Simulation summary

Crystal & Symmetry & System & Theory & Remark & Result & experiment \\
\hline
CdMgO$_{2}$ & R$\bar{3}$m & - & LDA & - & calculated smallest valence-to-conduction band gap at the same k-point 1.799 eV & - \\
Al$_{2}$Ga$_{2}$BN$_{5}$ & Imm2 & - & AM05 & - & calculated smallest valence-to-conduction band gap at the same k-point 3.093 eV & - \\
ZnMg$_{3}$Cd$_{2}$Se$_{6}$ & P1 & - & HSE06 & - & calculated smallest valence-to-conduction band gap at the same k-point 2.551 eV; hole effective mass m$_{h}$* harmonically averaged over directions 0.406 m_0; G$_{H}$ 18.44 GPa; modulus of elasticity (Hill average) 49.37 GPa; Poisson's ratio (Hill) 0.339; polycrystalline longitudinal sound velocity 4.172 km/s & - \\
Zn$_{3}$MgO$_{4}$ & P3m1 & +2.25% [0001] uniaxial strain & PBE0 & - & calculated smallest valence-to-conduction band gap at the same k-point 3.560 eV & Zn3MgO4 (alloy, P63mc): band gap 3.83 eV (film, optical absorption) \\
RbCsS$_{2}$ & Imm2 & - & AM05 & - & calculated smallest valence-to-conduction band gap at the same k-point 2.118 eV & - \\
KAgTiF6 & P312 & - & DD-RSH-CAM & - & calculated smallest valence-to-conduction band gap at the same k-point 9.011 eV & - \\
InAl2NP2 & I-4m2 & -3% uniaxial strain along [001] & r²SCAN & - & calculated smallest valence-to-conduction band gap at the same k-point 0.946 eV & - \\
BiMgRbBr$_{6}$ & P312 & lattice parameters set to CsMgBiBr$_{6}$ values & r²SCAN & - & calculated smallest valence-to-conduction band gap at the same k-point 3.995 eV & - \\
Al$_{2}$GaN$_{3}$ & Imm2 & - & PBEsol+D3(BJ) & - & calculated smallest valence-to-conduction band gap at the same k-point 3.193 eV & Al2GaN3 (alloy, P63mc): band gap 4.87 eV (film, optical transmittance and reflectance) \\
RhTiAs & F$\bar{4}$3m & - & evGW@r2SCAN & - & calculated smallest valence-to-conduction band gap at the same k-point 1.910 eV & - \\
Zn$_{3}$Mg$_{3}$S$_{2}$Se$_{4}$ & Cm & +1% [010] uniaxial strain & r2SCAN+SOC & - & calculated smallest valence-to-conduction band gap at the same k-point 2.450 eV & - \\
CH$_{5}$NO$_{2}$ & Pc & at a pressure of 4 GPa & r2SCAN+D3(BJ) & - & calculated smallest valence-to-conduction band gap at the same k-point 4.490 eV & - \\
MgCaSe$_{2}$ & P4/mmm & - & B1WC & - & calculated smallest valence-to-conduction band gap at the same k-point 2.307 eV & - \\
Sc2SiGeO7 & Cm & -0.75% biaxial strain in the (001) plane & MN12-SX & - & calculated smallest valence-to-conduction band gap at the same k-point 6.754 eV & - \\
Ti$_{2}$HfS$_{6}$ & R$\bar{3}$ & - & HSE06+D3 & - & calculated smallest valence-to-conduction band gap at the same k-point 1.595 eV & - \\
Pb$_{4}$SSe$_{2}$Te & P2/m & (001) plane strained biaxially by -0.8% & r²SCAN & - & calculated smallest valence-to-conduction band gap at the same k-point 0.437 eV & - \\
ZrRu2Sn & Fm-3m & +0.5% biaxial strain in the (001) plane & HSE06 & doubtful & calculated smallest valence-to-conduction band gap at the same k-point 0.475 eV & - \\
Zr$_{2}$SiGeO$_{8}$ & I$\bar{4}$m2 & (110) plane strained biaxially by -1% & HSE06 & - & calculated smallest valence-to-conduction band gap at the same k-point 6.715 eV & - \\
double perovskite tricalcium tungstate & - & (100) plane strained biaxially by -1.2% & HSE06 & - & calculated smallest valence-to-conduction band gap at the same k-point 4.985 eV; E$_{strained}$ − E$_{unstrained}$ 2.900 meV atom⁻¹; average in-plane stress (tensile positive) -3.037 GPa & - \\
BiAuCaSr & F$\bar{4}$3m & - & HSE06 & - & calculated smallest valence-to-conduction band gap at the same k-point 0.418 eV & - \\
B$_{2}$AsN & P$\bar{4}$m2 & - & r2SCAN+D3(BJ)-ATM & - & calculated smallest valence-to-conduction band gap at the same k-point 0.157 eV & - \\
Sr$_{4}$P$_{2}$BrI & R$\bar{3}$m & - & HSE06 & - & calculated smallest valence-to-conduction band gap at the same k-point 2.482 eV & - \\
ZrTiO4 & C2 & +1.5% biaxial strain in the (001) plane & DD-PBE0 & - & calculated smallest valence-to-conduction band gap at the same k-point 5.131 eV & unstrained ZrTiO4 (alloy, Pbcn): band gap 3.65 eV (diffuse reflectance at room temperature) \\
CuBaP & I4$_{1}$md & - & HISS+SOC & - & calculated smallest valence-to-conduction band gap at the same k-point 1.220 eV & - \\
K2MgH3F & Immm & - & r2SCAN+D3(BJ) & - & calculated smallest valence-to-conduction band gap at the same k-point 4.524 eV & - \\
NaPS$_{3}$ & Immm & - & HSE06 & - & calculated smallest valence-to-conduction band gap at the same k-point 2.594 eV & - \\
LuGaAl2O6 & R3m & - & PBEsol & - & calculated smallest valence-to-conduction band gap at the same k-point 2.808 eV & - \\
SrF$_{2}$ (strontium difluoride) & Pnnm & - & HSE06 & - & calculated smallest valence-to-conduction band gap at the same k-point 8.487 eV & - \\
AlGaO$_{2}$ & R$\bar{3}$m & - & HSE06 & doubtful & calculated smallest valence-to-conduction band gap at the same k-point 1.112 eV & - \\
Sr$_{2}$SSe & P4/mmm & - & LDA & - & calculated smallest valence-to-conduction band gap at the same k-point 1.979 eV & - \\
K2BaCd2O4 & C2/m & - & DD-RSH-CAM & - & calculated smallest valence-to-conduction band gap at the same k-point 4.241 eV & - \\
AlGa$_{4}$BN$_{6}$ & R3 & -1% [0001] uniaxial strain & HSE06 & - & calculated smallest valence-to-conduction band gap at the same k-point 4.169 eV & - \\